DFT results

[MACE-MPA-0 (machine-learned potential)] Fe6PtAu (P4/mmm): Hill-averaged shear modulus GH = 53.59 GPa, modulus of elasticity (Hill average) = 144.6 GPa, elastic constant C11 = 194.5 GPa, elastic constant C12 = 140.8 GPa, elastic constant C13 = 144.1 GPa, elastic constant C33 = 189.0 GPa
[LDA] HfWS3Se, sheet: density of states within about 0.2 eV of the Fermi energy = 0.549 states/eV per atom
[PBE] orthorhombic GaFe2B2 (#65): formation energy per atom = -0.2 eV/atom
[r2SCAN] trigonal MoNb3Ta2C6 (#156), -3% (11-20) biaxial strain, out-of-plane dimension fixed: density of states within about 0.4 eV of the Fermi energy = 0.329 states/eV per atom
[optB86b-vdW] tetragonal Pb3STe2 (#139), I4mm ordered phase (remark: doubtful: it includes the strain energy of another functional's geometry): ΔE relative to the I4/mmm configuration = 0.012 meV atom⁻¹
[SevenNet-l3i5 (machine-learned potential)] tetragonal TaAlBa2O6 (#123): incompressibility = 150 GPa
[PET-OMAD-S (machine-learned potential)] Hg2SSe (P3m1): minimum optical phonon frequency ω_min at the Γ point (imaginary modes negative) = 20.39 cm⁻¹
[PBEsol] orthorhombic NbTa3P4 (#47): formation energy per atom = -0.6 eV/atom
[PET-MAD-S 1.6 (machine-learned potential)] rhombohedral ZnSiN2 (#160): Hill-averaged shear modulus GH = 98.30 GPa, modulus of elasticity (Hill average) = 250.7 GPa, elastic constant C11 = 347.9 GPa, elastic constant C12 = 112.5 GPa, elastic constant C13 = 95.46 GPa, elastic constant C33 = 369.8 GPa
[PBEsol] rhombohedral Ga2InAlO6 (#146) (remark: doubtful): orientationally averaged effective hole mass (harmonic average) = 1.596 mₑ
[SevenNet-l3i5 (machine-learned potential)] InScAl2O6 (Imm2): minimum optical phonon frequency ω_min at the Γ point (imaginary modes negative) = -45.81 cm⁻¹
[rSCAN] cubic Fe4N (#215): density of states within about 0.2 eV of the Fermi energy = 1.149 states/eV per atom
[SevenNet-0 (machine-learned potential)] Ba2LaNbO6 (C2/m): mean atomic volume = 17 Å^3/atom; vs measured: volume 16.10 Å³/atom (diffraction)
[MACE-MPA-0 (machine-learned potential)] Pb4SnTe5 (C2/m), +1% biaxial strain in the (100) plane, other dimensions held: strain energy = 1.898 meV atom⁻¹, average in-plane stress (tensile positive) = 0.855 GPa
[MACE-MPA-0+D3(BJ) (machine-learned potential)] orthorhombic AlIn4Y3N8 (#21), uniaxial [100] strain of +1.5%: strain energy = 1.955 meV atom⁻¹, σ (uniaxial, tension positive) = 3.174 GPa
[rev-vdW-DF2] hexagonal Mo3WSe2Te6 (#187) (remark: without LO-TO splitting): highest-frequency Γ mode without LO–TO splitting = 310 cm⁻¹
[LDA] HfZrTiN3 (P3m1): mean atomic volume = 11 Å^3/atom
[SevenNet-0 (machine-learned potential)] rhombohedral ZrHfCN (#160): energy relative to the P2/m (form 1) phase = -4.710 meV atom⁻¹
[LDA] trigonal SnVSSe3 (#156) (remark: doubtful: it includes the strain energy of another functional's geometry): formation energy per atom = -0.5 eV/atom
[PBEsol] monoclinic Co4B3 (#15): density of states within about 0.4 eV of the Fermi energy = 0.923 states/eV per atom, degree of spin polarisation around EF = -18.91 %, max. atomic spin moment ms = 0.247 μ_B
[PET-MAD-S 1.6 (machine-learned potential)] monoclinic Pt2TiHfS8 (#12): Hill-averaged shear modulus GH = 23.32 GPa, modulus of elasticity (Hill average) = 59.25 GPa, polycrystalline Poisson's ratio ν (Hill average) = 0.270, polycrystalline P-wave velocity = 3.562 km s⁻¹, aggregate shear-wave velocity VS = 1.998 km s⁻¹, Debye temperature derived from elastic moduli = 241.2 K
[PBE] tetragonal TiSnPbSrO6 (#82), under biaxial strain of -0.75% in the (100) plane (remark: doubtful): me* = 0.65 mₑ
[r2SCAN] monoclinic Ti3HfSi2Ge2 (#6), under biaxial strain of -2.25% in the (001) plane: longest center-to-vertex distance in the Ge coordination polyhedron = 2.991 Å, out-of-plane strain ε⊥ for the (001) orientation = 2.139 %
[LDA] trigonal TiSi3C4 (#156): mean atomic volume = 11 Å^3/atom
[PBE] Sr2GaMnO5F (Pmmm) (remark: not the ground state; doubtful): density of states within about 0.2 eV of the Fermi energy = 0.096 states/eV per atom, degree of spin polarisation around EF = 72.33 %
[PET-OMat-S (machine-learned potential)] B2 CuTi (#221): Hill-averaged shear modulus GH = 36.82 GPa, modulus of elasticity (Hill average) = 100.4 GPa, elastic constant C11 = 143.7 GPa, elastic constant C12 = 113.0 GPa, elastic constant C44 = 65.20 GPa; vs measured: CuTi (amorphous): Young's modulus 96.7 GPa (293 K)
[PW91] orthorhombic PbSO4 (#31) (remark: doubtful): orientationally averaged effective hole mass (harmonic average) = 0.733 mₑ
[PBEsol] zinc-blende CuBr, +1.6% uniaxial deformation along [110], cell otherwise fixed: calculated smallest valence-to-conduction band gap at the same k-point = 0.405 eV; vs measured: unstrained CuBr (γ, F-43m): band gap 3.08 eV (0 K, direct)
[PBEsol] orthorhombic NbTaSi2 (#71): aggregate shear-wave velocity VS = 3.118 km s⁻¹, Debye temperature derived from elastic moduli = 416.7 K
[PBEsol] Li4Mn3NiO8 (R-3m) (remark: not the ground state): max. atomic spin moment ms = 2.174 μ_B
[PBE] orthorhombic VCu3Se2S2 (#35), under biaxial strain of +1.2% in the (010) plane: mean atomic volume = 22 Å^3/atom
[PBEsol] tetragonal TiZrO4 (#115) (remark: doubtful): orientationally averaged effective hole mass (harmonic average) = 1.540 mₑ